Computed values

1. monoclinic SnPbS<sub>2</sub> (space group #6): CAM-B3LYP computed direct gap E<sub>g</sub>,dir 3.966 eV
2. tetragonal LiInS<sub>2</sub> (space group #141): HSE06@PBE computed direct gap E<sub>g</sub>,dir 2.450 eV [measured: LiInS2 (Pna21): band gap = 3.59 eV (298 K)]
3. uzonite (As<sub>4</sub>S<sub>5</sub>), external pressure of 4 GPa: PBE0-1/3 computed direct gap E<sub>g</sub>,dir 3.651 eV
4. alpha-KHF2 (space group I4/mcm): LAK computed direct gap E<sub>g</sub>,dir 7.856 eV
5. trigonal Li<sub>3</sub>H<sub>2</sub>F (space group #164): r2SCAN computed direct gap E<sub>g</sub>,dir 4.988 eV
6. tetragonal Cu<sub>2</sub>InGaTe<sub>4</sub> (space group #82): HSE06 computed direct gap E<sub>g</sub>,dir 1.558 eV [measured: Cu2InGaTe4 (alloy, I-42d): band gap = 1.27 eV (film, optical absorption)]
7. Sr6ZrO8 (space group Fm-3m), +3% uniaxial strain along [111]: PBEsol computed direct gap E<sub>g</sub>,dir 3.693 eV
8. CdMgSSe (space group R3m), +1.5% biaxial strain in the (0001) plane: r²SCAN+rVV10+SOC computed direct gap E<sub>g</sub>,dir 1.578 eV
9. monoclinic NiAs<sub>2</sub> (space group #15): HSE06 computed direct gap E<sub>g</sub>,dir 1.310 eV [measured: NiAs2 (β, rammelsbergite, marcasite type, Pnnm): band gap = 0.05 eV (ceramic, approximate thermal gap from 400-500 K data, sintered sample, resistivity versus temperature)]
10. tetragonal CuScGeS<sub>4</sub> (space group #82): TASK computed direct gap E<sub>g</sub>,dir 2.053 eV
11. tetragonal Ge<sub>2</sub>ClF<sub>5</sub> (space group #107): GW (G0W0 from r²SCAN) computed direct gap E<sub>g</sub>,dir 6.302 eV
12. monoclinic AgGaSe<sub>2</sub>O<sub>8</sub> (space group #12): HSE06 computed direct gap E<sub>g</sub>,dir 3.519 eV
13. tetragonal Zn<sub>5</sub>SeTe<sub>4</sub> (space group #82): PBE0-1/3 computed direct gap E<sub>g</sub>,dir 3.351 eV
14. monoclinic HfTiO<sub>4</sub> (space group #12): HISS computed direct gap E<sub>g</sub>,dir 5.370 eV
15. rhombohedral BaLa<sub>2</sub>SnO<sub>6</sub> (space group #146), uniaxially strained by +3% along [0001], zero transverse strain: RS-DDH computed direct gap E<sub>g</sub>,dir 5.596 eV
16. monoclinic NaAsTi<sub>2</sub>O<sub>6</sub> (space group #12): DD-PBE0 computed direct gap E<sub>g</sub>,dir 3.613 eV
17. orthorhombic Na<sub>2</sub>TiSe<sub>3</sub> (space group #44): HSE06 computed direct gap E<sub>g</sub>,dir 2.735 eV
18. tetragonal ZnAl<sub>2</sub>SnN<sub>4</sub> (space group #82): HSE06 computed direct gap E<sub>g</sub>,dir 3.072 eV, m<sub>h</sub>* (harmonic average over directions) 0.666 m_e
19. CaCd2ZnTe4 (space group R3m): r2SCAN computed direct gap E<sub>g</sub>,dir 1.252 eV
20. tetragonal YInAl<sub>2</sub>N<sub>4</sub> (space group #82), (001) in-plane biaxial strain of +3%: PBEsol computed direct gap E<sub>g</sub>,dir 1.925 eV
21. Cs2CaCdP2 (space group P-4m2): LDA computed direct gap E<sub>g</sub>,dir 0.937 eV
22. tetragonal SrGeSSe (space group #123): HSE06 computed direct gap E<sub>g</sub>,dir 1.109 eV, m<sub>h</sub>* (harmonic average over directions) 0.134 m_e
23. Mg4SnZnO6 (space group C2/m): PBEsol computed direct gap E<sub>g</sub>,dir 1.562 eV
24. Sc2AlN3 (space group I4/mmm): TM computed direct gap E<sub>g</sub>,dir 0.447 eV
25. cubic ThO<sub>2</sub> (space group #225), external pressure of 6 GPa: DD-RSH-CAM computed direct gap E<sub>g</sub>,dir 7.514 eV [measured: ThO2 (Fm-3m) at ambient pressure: band gap = 5.75 eV]
26. rhombohedral Rb<sub>5</sub>CuSb<sub>2</sub> (space group #166): GW (G0W0 from PBE) computed direct gap E<sub>g</sub>,dir 1.537 eV
27. monoclinic RbC<sub>2</sub>N<sub>2</sub>Br (space group #12), (001) in-plane biaxial strain of -2.25%: DSH computed direct gap E<sub>g</sub>,dir 9.422 eV
28. monoclinic SrCaYAgSe<sub>4</sub> (space group #10), (001) in-plane biaxial strain of -0.8%: r2SCAN computed direct gap E<sub>g</sub>,dir 1.683 eV
29. SiBiTe3 (space group R-3): SCAN+rVV10 computed direct gap E<sub>g</sub>,dir 0.811 eV [measured: band gap = 0.25 eV (infrared absorption edge)]
30. stannite-type Cu<sub>2</sub>ZnSnSe<sub>4</sub>, uniaxial [110] strain of -1.6%: HISS computed direct gap E<sub>g</sub>,dir 1.201 eV, strain energy 1.696 meV/atom, axial stress under uniaxial loading (tensile positive) -1.440 GPa [measured: unstrained Cu2ZnSnSe4 (I-4): band gap = 1.0 eV]
31. rhombohedral Si<sub>2</sub>Br (space group #166): LDA computed direct gap E<sub>g</sub>,dir 1.423 eV
32. monoclinic Lu<sub>2</sub>HfO<sub>5</sub> (space group #15), same cell size and shape as Lu<sub>2</sub>TiO<sub>5</sub>: WC computed direct gap E<sub>g</sub>,dir 4.628 eV